Compound; Space group; System; experiment; Functional; Atomic volume [Å³/atom]
trigonal InAlN2; P3m1, trigonal; uniaxial strain ε = -0.8% along [1-100]; -; PET-MAD-S 1.6 (machine-learned potential); 13
trigonal BeCd2Hg3Te6; P3m1, trigonal; -; -; PET-MAD-S 1.6+D3(BJ) (machine-learned potential); 33
tetragonal CsRbBr2F2; I4mm, tetragonal; -; -; SevenNet-0 (machine-learned potential); 31
L12 CrNi3; -; uniaxial strain ε = +1% along [001]; -; SevenNet-l3i5 (machine-learned potential); 11
TaNb2Ti2Mo; Cmmm; -; -; MACE-MPA-0 (machine-learned potential); 17
rhombohedral ScAlNAs; R3m, rhombohedral; -; -; DFT-PBEsol; 18
rhombohedral LuCuO2; R-3m, rhombohedral; -; -; DFT-PBEsol; 14
tetragonal AgNbO3; P4mm, tetragonal; -; AgNbO3 (Pbcm): volume = 12.15 Å³/atom (292 K, diffraction); DFT-r2SCAN; 13
tetragonal HgInAt4; I-4, tetragonal; -; -; r2SCAN+SOC; 48
YAP (YAlO3); -; -; YAlO3 (P63/mmc): volume = 12.34 Å³/atom (diffraction); PET-MAD-S 1.6 (machine-learned potential); 10
trigonal In5AlAs3Sb3; P3m1, trigonal; -; -; DFT-r2SCAN; 31
monoclinic CdHgZn2S4; Cm, monoclinic; pressurized to 4 GPa; -; DFT-HSE06; 22
Fe4SiGe3; Im-3m; -; -; DFT-PBEsol; 11
Ti2PtNiGe2; R3m; -; -; DFT-PBEsol; 16
Cu3O; P-31m; -; -; optB88-vdW; 11
hexagonal La2O3; P-3m1; +1.5% uniaxial strain along [1-100]; unstrained La2O3 (Ia-3): volume = 18.62 Å³/atom (diffraction); WC; 16
monoclinic In4Se5S; Cm, monoclinic; -; -; rVV10; 27
chalcopyrite ZnSnN2; I-42d, tetragonal; pressurized to 2.5 GPa; -; r2SCAN+D3(BJ)-ATM; 13
tetragonal Ba2ZrS2Te2; I4/mmm, tetragonal; -; -; SevenNet-l3i5 (machine-learned potential); 32
monoclinic Nb2W; C2/m, monoclinic; -; -; DFT-PBEsol; 17
trigonal MoBr6; P-31m, trigonal; pressurized to 4.5 GPa; -; rVV10; 25
CuSnAsSb; R3m; -; -; DFT-r2SCAN; 26
tetragonal Ni5PTe2; I4/mmm, tetragonal; -; -; r2SCAN+rVV10; 16
monoclinic Rh3Cu6InSn2; C2/m, monoclinic; -; -; DFT-HSE06; 14
TiAl3-type TaNi3; -; -; volume = 12.26 Å³/atom (diffraction); DFT-r2SCAN; 12
rhombohedral V6Mo; R-3, rhombohedral; biaxially strained by +1.5% in the (0001) plane; -; DFT-PBEsol; 13
tetragonal Ru3Pt2Ni; P4/mmm, tetragonal; biaxially strained by +0.75% in the (100) plane; -; optB86b-vdW; 14
ZrTaC; P21/m; -; -; DFT-HSE06; 15
Ni3Rh; Pm-3m; -; -; DFT-PBEsol; 11
tetragonal Ti5VAu2; P-4m2, tetragonal; -; -; PET-OMat-S (machine-learned potential); 16
tetragonal BaCa2MgO; P4/mmm, tetragonal; -; -; DFT-HSE06; 28
tetragonal RbK2AgO2; I4/mmm, tetragonal; -; -; DFT-PBEsol; 23